DFT results

crystal & symmetry & system & method & remark & result & experiment \\
\hline
Si$_{7}$C & P$\bar{4}$3m & $\mathrm{Si_{C}}^{0}$, 32-atom supercell & optB88-vdW & - & N(E) within ~0.4 eV of E$_{F}$ 0.029 states/eV per atom & - \\
WNb$_{3}$ & Fm$\bar{3}$m & $\mathrm{Ta_{W}}$, 1 out of 8 & GGA-PBEsol & - & N(E) within ~0.4 eV of E$_{F}$ 1.083 states/eV per atom & - \\
Si$_{4}$Ge$_{3}$C & P$\bar{4}$3m & $\mathrm{Al_{Si}}$, 1 out of 16 & GGA-PBE & doubtful & N(E) within ~0.4 eV of E$_{F}$ 0.170 states/eV per atom & - \\
Pd$_{2}$WTiSi$_{4}$ & P4/mmm & $\mathrm{Cd_{Pd}}$ (14-fold site), 1 out of 8 & GGA-PBEsol & - & N(E) within ~0.4 eV of E$_{F}$ 0.458 states/eV per atom & - \\
CoCuAl2 & P4/mmm & Zn substituting for Al, 1 in 16 & GGA-PBEsol & doubtful: the cells may be in different spin or electronic states, so their differences needn't come from the stated change & N(E) within ~0.4 eV of E$_{F}$ 0.417 states/eV per atom; electron spin polarization in an energy window around E$_{F}$ 1.65 %; total spin moment per cell 2.777 Bohr magnetons; max. atomic spin moment m$_{s}$ 0.378 Bohr magnetons & - \\
stannite SnMnCu$_{2}$S$_{4}$ & I$\bar{4}$2m & - & PW91 & - & N(E) within ~0.4 eV of E$_{F}$ 0.137 states/eV per atom; electron spin polarization in an energy window around E$_{F}$ 11.07 %; max. atomic spin moment m$_{s}$ 4.267 Bohr magnetons & ordered moment = 4.28 μB (single crystal, for Mn, 2 K, single-crystal neutron diffraction) \\
VSiC2 & P3m1 & Bi substituting for V (site 2 of 2), 25% Bi & r2SCAN+SOC & - & N(E) within ~0.4 eV of E$_{F}$ 0.240 states/eV per atom & - \\
C15 Ir$_{2}$Y & - & $\mathrm{H_{i}}^{0}$, 24-atom supercell & GGA-PBE & doubtful: the average over energy may be far from the value at the Fermi level itself, and can even change the other way & N(E) within ~0.4 eV of E$_{F}$ 0.691 states/eV per atom & - \\
1T-TiLiS$_{2}$ & - & $\mathrm{V_{S}}^{0}$, 36-atom supercell & RPBE & - & N(E) within ~0.4 eV of E$_{F}$ 0.459 states/eV per atom & - \\
SnNiRuSi & Pmn2$_{1}$ & - & r²SCAN & - & N(E) within ~0.4 eV of E$_{F}$ 0.409 states/eV per atom & - \\
W-Mo-Cu-Al compound WMoCuAl5 & P4/mmm & neutral molybdenum antisite on the copper site, 32-atom supercell & WC & - & N(E) within ~0.4 eV of E$_{F}$ 0.360 states/eV per atom & - \\
Ir$_{3}$WO$_{8}$ & Cmmm & $\mathrm{As_{O}}$ (site 1 of 3), 1 out of 16 & GGA-PBEsol & - & N(E) within ~0.4 eV of E$_{F}$ 0.409 states/eV per atom & - \\
Sn$_{3}$Pt$_{2}$ & P6$_{3}$/mmc & $\mathrm{Sn_{Pt}}^{0}$, 30-atom supercell & GGA-PBE & doubtful & N(E) within ~0.4 eV of E$_{F}$ 0.357 states/eV per atom & - \\
MoTaV$_{2}$C$_{4}$ & C2/m & $\mathrm{v_{Mo}}^{0}$, 32-atom supercell & r2SCAN+D3(BJ)+SOC & - & N(E) within ~0.4 eV of E$_{F}$ 0.411 states/eV per atom & - \\
MoP$_{2}$ & Cmc2$_{1}$ & $\mathrm{Sn_{P}}$ (4-fold site), 1 out of 24 & LDA & - & N(E) within ~0.4 eV of E$_{F}$ 0.224 states/eV per atom & - \\
PdS$_{2}$ & Pbca & $\mathrm{Rh_{Pd}}$, 1 out of 8 & PBE+D3(BJ) & - & N(E) within ~0.4 eV of E$_{F}$ 0.588 states/eV per atom & - \\
FeNi$_{3}$ & I4/mmm & - & r²SCAN & - & N(E) within ~0.4 eV of E$_{F}$ 0.767 states/eV per atom; electron spin polarization in an energy window around E$_{F}$ -63.39 %; max. atomic spin moment m$_{s}$ 3.148 Bohr magnetons & Fe0.25Ni0.75 (Pm-3m): ordered moment = 3.1 μB (single crystal, for Fe, 300 K, atomically ordered, neutron scattering) \\
ordered PtGe$_{0.125}$Si$_{0.875}$ & Pm & - & GGA-PBE & - & N(E) within ~0.4 eV of E$_{F}$ 0.259 states/eV per atom & - \\
ZrSnS2Se2 & P2/m & Cl substituting for Se, under +3% of biaxial strain in the (100) plane (on the ordered crystal's own axes), 12.5% Cl & PBE+D3(BJ) & - & N(E) within ~0.4 eV of E$_{F}$ 0.175 states/eV per atom & - \\
W$_{3}$TaSi$_{8}$ & Cmmm & $\mathrm{Sn_{Si}}$ (next to 5 Si, 1 Ta and 4 W), 1 out of 24 & LDA & - & N(E) within ~0.4 eV of E$_{F}$ 0.236 states/eV per atom & - \\
Sn$_{2}$Sc & I4$_{1}$/amd & - & rSCAN & - & N(E) within ~0.4 eV of E$_{F}$ 0.460 states/eV per atom & - \\
δ′-NbN & P63/mmc & - & r²SCAN & - & N(E) within ~0.4 eV of E$_{F}$ 0.185 states/eV per atom & - \\
cubic PdSe$_{2}$ & - & $\mathrm{S_{Se}}$, 1 out of 16 & GGA-PBE & - & N(E) within ~0.4 eV of E$_{F}$ 0.578 states/eV per atom & - \\
Li21Al2Ga12 & P1 & middle pair & GGA-PBEsol & - & N(E) within ~0.4 eV of E$_{F}$ 0.181 states/eV per atom; pair binding energy (negative = bound) -0.003 eV & - \\